## SnGe3Si2N8 in Pm
r2SCAN results
calculated bandgap: 2.7 eV

## ordered Mg0.5Cd0.5Cl2, two-dimensional (2D) nanosheet
PBEsol results
ionization potential: 7.9 eV

## Ag1 Na1 Se1 in P4/nmm, #129, biaxial ε∥ = +0.75%, (001) plane
r2SCAN results
calculated bandgap: 0.5 eV

## SnWO5 in Pm
r2SCAN results
atomic volume: 14 A^3/atom

## Pb4 S1 Se1 Te2 in C2/m, #12, [100] axis strained uniaxially by -0.75%
LDA results
strain energy Es: 0.247 meV/atom
axial stress under uniaxial loading (tensile positive): -0.347 GPa

## Mg2PtLi in P63/mmc
PET-OMAD-S (machine-learned potential) results
atomic volume: 17 A^3/atom

## HfSi2C2Sn in P3m1
PET-MAD-S 1.6 (machine-learned potential) results
atomic volume: 15 A^3/atom

## Al2 Ga1 In3 Se6, two-dimensional (2D) nanosheet, +0.75% equibiaxial in-plane strain
PBEsol+D3(BJ) results
remark: doubtful
conduction band minimum below the vacuum level: 4.2 eV

## S1 Se1 W1 in P-3m1, #164, P-3m1-ordered, unlike-pair fraction 15%
r2SCAN+rVV10 results
remark: doubtful: it includes the strain energy of another functional's geometry
energy difference ΔE with respect to the P3m1 ordered configuration: 2.072 meV/atom

## B4 Cr1 Re11 in Amm2, #38
PBE results
largest atomic spin magnetic moment: 0.000 Bohr magnetons

## wurtzite boron phosphide, under biaxial strain of +1% in the (0001) plane, other dimensions fixed
RPBE results
remark: doubtful
electron effective mass m*: 0.32 m0
experimental value: unstrained BP (zincblende, F-43m): electron mass 0.67 m_e (300 K)

## Br6 Cs5 Rb1 in P-3m1, #164
PBE+D3(BJ) results
electron effective mass m*: 0.39 m0

## Au6 Cd1 Se6 Zr1 in R3, #146
PBE results
C13: 20.64 GPa
C33: 49.47 GPa
C44: 13.90 GPa
ν_VRH: 0.323
polycrystalline longitudinal elastic wave velocity vl: 2.020 km/s
transverse elastic wave velocity in the polycrystal: 1.032 km/s

## wurtzite AlN in P63mc, +1.2% biaxial strain in the (0001) plane
PBE+D4 results
remark: without LO-TO splitting
highest optical phonon frequency at Γ: 718 cm-1
experimental value: AlN (F-43m): highest zone-centre phonon 646 cm⁻¹ (film, infrared spectroscopic ellipsometry)

## Fe4Se3Te, sheet
PBE results
remark: doubtful
electronic density of states near the Fermi level (within about 0.2 eV): 0.807 states/eV per atom

## Mo3 S1 Se3 Te2, two-dimensional (2D) nanosheet, +1% equibiaxial in-plane strain
GLLB-SC results
calculated bandgap: 1.9 eV